Simulation summary

In4AlP5 in R3m by PET-MAD-S 1.6 (machine-learned potential) → formation energy -0.4 eV/atom
Pt2PdNiSi4 in Pm, -0.5% biaxial strain in the (010) plane by DFT-LDA → longest distance from Pt to its first shell of neighbours 2.841 Å, strain normal to the (010) plane 0.564 %
ZrLiSiAs in P4/nmm by SevenNet-l3i5 (machine-learned potential) → shear modulus (Hill average) 48.57 GPa, Young's modulus (Hill average) 123.2 GPa, elastic constant C11 165.6 GPa, elastic constant C12 72.07 GPa, elastic constant C13 52.64 GPa, elastic constant C33 125.2 GPa
TiO2(B) in C2/m by Buckingham (force field) → volume 12 Å³/atom; vs experimental value: TiO2 (P42/mnm): volume 10.38 Å³/atom (diffraction)
intermetallic Li3Al2Bi2 in C2/m, biaxially strained by -1% in the (010) plane by GGA-PBEsol → lattice constant a 16.50 Å, lattice constant b 4.548 Å, lattice constant c 4.319 Å, density 5.189 g/cm³, mean distance to the nearest neighbour 2.796 Å, shortest distance from Bi to its first shell of neighbours 2.762 Å
ferruccite (NaBF4), ε_biax = +2% in the (001) plane, all other strains zero by PET-OMat-S (machine-learned potential) → energy relative to the unstrained cell 1.530 meV/atom, mean in-plane stress, positive in tension 0.906 GPa
lithium silver sulfide (LiAgS) in F-43m by MACE-MPA-0 (machine-learned potential) (remark: without LO-TO splitting) → highest zone-center phonon frequency 232 cm-1
LiNiO2 in R-3m, at 10 GPa by GGA-PBEsol → net magnetic moment 0.2 μB/atom
intermetallic MgBi in P-6m2, biaxially strained by -1% in the (0001) plane by GGA-PBEsol → strain normal to the (0001) plane 1.056 %
Ba2AsTaO6 in Fm-3m by HSEsol → calculated band gap 3.2 eV
intermetallic CaGa2Al2 in Imm2 by GGA-PBE → volume 21 Å³/atom; vs experimental value: CaGa2Al2 (I4/mmm): volume 20.16 Å³/atom (diffraction)
lutetium yttrium oxide (LuYO3) in P3m1 by MS2 → formation energy -3.8 eV/atom
HfZrN2 in P-6m2 by PET-MAD-S 1.6 (machine-learned potential) → formation energy -2.0 eV/atom
KLuS2 in R-3m, at 0.5 GPa by r²SCAN → hole mass (harmonic mean over directions) 0.527 m_e
tungsten molybdenum telluride (WMoTe4) in P21/m, biaxially strained by +0.8% in the (001) plane by r²SCAN → density of states within about 0.4 eV of the Fermi level 0.294 states/eV per atom
NaBiS2 in Fdd2 by GGA-PBEsol → lattice constant a 7.973 Å, lattice constant b 11.61 Å, lattice constant c 7.977 Å, density 5.329 g/cm³, mean distance to the nearest neighbour 2.740 Å
indium gallium arsenide (In3Ga2As5) in Cm, biaxially strained by -3% in the (100) plane by DFT-LDA → energy relative to the unstrained cell 18.20 meV/atom, mean in-plane stress, positive in tension -3.911 GPa
lithium iron fluoride (Li5FeF8) in Cmmm by PBE+U → volume 10 Å³/atom
intermetallic Ti6Ni7Ga16 in Fm-3m, under 3 GPa by GGA-PBEsol → volume 14 Å³/atom
HfZrS4, sheet, +3% uniaxial strain in its plane, at right angles to a shortest lattice vector, other dimensions held by optB88-vdW → electron affinity 5.5 eV
sodium iron oxide (NaFeO2) in C2/m, biaxially strained by +0.8% in the (100) plane by SevenNet-l3i5 (machine-learned potential) → volume 11 Å³/atom; vs experimental value: unstrained NaFeO2 (Pna21): volume 13.60 Å³/atom (diffraction)
palladium silicide (Pd2Si) in Pnnm, under 15 GPa by GGA-PBEsol → density of states within about 0.4 eV of the Fermi level 0.315 states/eV per atom
Mo2S3Se in P3m1, +3% uniaxial strain along [1-100] by rev-vdW-DF2 → energy relative to the unstrained cell 9.560 meV/atom, uniaxial stress, positive in tension 5.359 GPa
brownmillerite-type Sr2Fe2O5 in Ima2, without spin polarization by GGA-PBE → density of states within about 0.4 eV of the Fermi level 1.048 states/eV per atom, energy relative to the ferromagnetic start 1050 meV per Fe atom
intermetallic Ba3Mg2Hf3Bi10 in Amm2 by revPBE → density of states within about 0.4 eV of the Fermi level 0.606 states/eV per atom
barium iron molybdenum selenide (Ba2FeMoSe6) in I4/m by PET-OMat-S (machine-learned potential) (remark: without LO-TO splitting) → highest zone-center phonon frequency 215 cm-1
Pd in Fm-3m, biaxially strained by -3% in the (001) plane by MEAM (force field) → energy relative to the unstrained cell 14.76 meV/atom, mean in-plane stress, positive in tension -5.841 GPa
scandium tantalum boride (ScTaB4) in Pmmm by GGA-PBE → volume 9 Å³/atom
BiOF in R-3m, biaxially strained by -1.2% in the (0001) plane by SevenNet-l3i5 (machine-learned potential) → energy relative to the unstrained cell 1.986 meV/atom, mean in-plane stress, positive in tension -1.665 GPa
6H-SiC in P63mc, started as P63mc (form 2) by GFN1-xTB (tight binding) → energy relative to the zinc blende structure 14.24 meV/atom
indium niobium oxide (InNbO4) in P-4m2 by GGA-PBEsol (remark: without LO-TO splitting) → highest zone-center phonon frequency 651 cm-1; vs experimental value: InNbO4 (P2/c): highest zone-centre phonon 817 cm⁻¹ (powder, Raman spectroscopy)
B4Sb2AsP in P-42m by GGA-PBE (remark: without LO-TO splitting) → highest zone-center phonon frequency 699 cm-1